HSE run on CdF6Hf (space group Fm-3m, No. 225) finished: calculated minimum direct energy gap = 8.336 eV
MVS run on hexagonal strontium aluminate (space group P6322, No. 182) finished: calculated minimum direct energy gap = 4.665 eV [measured: SrAl2O4 (P21): optical gap = 6.5 eV (onset of fundamental absorption in VUV spectra)]
GGA-PBEsol run on BGa4P4Sb (space group R3m, No. 160), pressurized to 6 GPa finished: calculated energy band gap = 0.00 eV
r2SCAN+SOC run on Cu2Ta (space group I4/mmm, No. 139) finished: N(E) within ~0.4 eV of E_F = 0.712 states/eV per atom
PET-MAD-S 1.6 (machine-learned potential) run on K2ThSnS4 (space group P2/m) finished: cell volume per atom = 28.0 Å³ per atom
MACE-MPA-0 (machine-learned potential) run on indium arsenate (space group Cmmm, No. 65) finished: max. Γ phonon freq. (computed cell) = 730.5 1/cm
HISS run on LiLuSTe (space group P3m1, No. 156) (remark: without LO-TO splitting) finished: highest optical phonon frequency at Γ = 390 1/cm
SevenNet-0 (machine-learned potential) run on FeRu3Al4 (space group P4/mmm) finished: isotropic shear modulus μ (Hill approximation) = 67.30 GPa, Young's modulus (Voigt–Reuss–Hill average) = 176.8 GPa, stiffness matrix element C11 = 237.1 GPa, stiffness matrix element C12 = 139.0 GPa, stiffness matrix element C13 = 120.4 GPa, stiffness matrix element C33 = 199.7 GPa
r²SCAN run on GeSi (space group Amm2, No. 38), applied [100]–[001] shear of +3% finished: wavenumber of the lowest-lying optical phonon at the Brillouin zone centre (negative if imaginary) = 75.76 1/cm
HSE run on Pb2SnS3 (space group Immm), +1.5% biaxial strain in the (010) plane, other dimensions held finished: calculated energy band gap = 0.50 eV
GGA-PBEsol run on AsPtZn (space group F-43m, No. 216) finished: N(E) within ~0.2 eV of E_F = 0.382 states/eV per atom, Fermi velocity averaged over the Fermi surface = 7.736 10⁵ m/s, orientationally averaged unscreened plasma frequency = 6.105 eV, (ρλ)_avg over directions = 10.98 10⁻¹⁶ Ω m²
DD-RSH-CAM run on Ga2N6ScY3 (space group P3m1, No. 156), same cell size and shape as ScIn3Ga2N6 finished: calculated minimum direct energy gap = 3.314 eV
GGA-PBEsol run on BrClH2Li4O2 (space group Pm, No. 6) finished: E_f = -1.64 eV atom⁻¹
r2SCAN+SOC run on CaMnS2O8 (space group C2/m) finished: maximum local spin moment = 4.600 μ_B, maximum on-site orbital magnetic moment (absolute value) = 0.000 μ_B
HSE run on Ca2SeTe (space group P-6m2, No. 187) (remark: doubtful: it includes the strain energy of another functional's geometry) finished: E_f = -1.85 eV atom⁻¹
PET-OMAD-S (machine-learned potential) run on LuMo5 (space group P4/mmm), +0.5% uniaxial strain along [100] (remark: without LO-TO splitting) finished: highest optical phonon frequency at Γ = 251 1/cm
r²SCAN run on orthorhombic perovskite bismuth indate (space group Pna21, No. 33), +2.4% (001) biaxial strain, out-of-plane dimension fixed (remark: doubtful: two programs disagree under PBEsol) finished: maximum distance from In to its first-shell neighbors = 2.295 angstrom
TM run on Lu2MoO6 (space group I-42m, No. 121) finished: cell volume per atom = 13.6 Å³ per atom
MACE-MPA-0 (machine-learned potential) run on Cd2MgO6Zn3 (space group P1, No. 1) finished: wavenumber of the lowest-lying optical phonon at the Brillouin zone centre (negative if imaginary) = 64.38 1/cm
r²SCAN run on AsBe4Li4P3 (space group Imm2, No. 44) finished: cell volume per atom = 14.5 Å³ per atom
HSE run on ZrCuIn (space group F-43m), on the lattice of ZrAuIn finished: wavenumber of the lowest-lying optical phonon at the Brillouin zone centre (negative if imaginary) = 139.7 1/cm
GGA-PBEsol run on Ag4BrCl3 (space group Amm2) finished: E_f = -0.38 eV atom⁻¹
LDA run on GeSiW (space group I4mm, No. 107) finished: K_0 = 220 GPa
r²SCAN run on Al6GaSb7 (space group R3m, No. 160) finished: E_f = -0.26 eV atom⁻¹
PBE0 run on LiNbF6 (space group Fm-3m) finished: cell volume per atom = 15.1 Å³ per atom
GGA-PBEsol run on C4Mo2TiW (space group Pmm2, No. 25) finished: E_f = -0.19 eV atom⁻¹
rVV10 run on Pt2Se6Ti (space group P-3m1, No. 164), pressurized to 2 GPa finished: N(E) within ~0.2 eV of E_F = 0.299 states/eV per atom
HSE run on SrPd2P2 (space group I4/mmm) finished: N(E) within ~0.2 eV of E_F = 0.304 states/eV per atom
PET-OMat-S (machine-learned potential) run on BCo2In2La (space group P4/mmm, No. 123) (remark: without LO-TO splitting) finished: highest optical phonon frequency at Γ = 415 1/cm
TASK run on Ba3O2Te (space group P-3m1) finished: hole effective mass m_h* harmonically averaged over directions = 0.616 m₀
GGA-PBEsol run on ScTaY (space group I4mm, No. 107) finished: cell volume per atom = 23.2 Å³ per atom
GGA-PBEsol run on CoNi5 (space group P4/mmm), -0.8% uniaxial strain along [110] finished: cell volume per atom = 10.4 Å³ per atom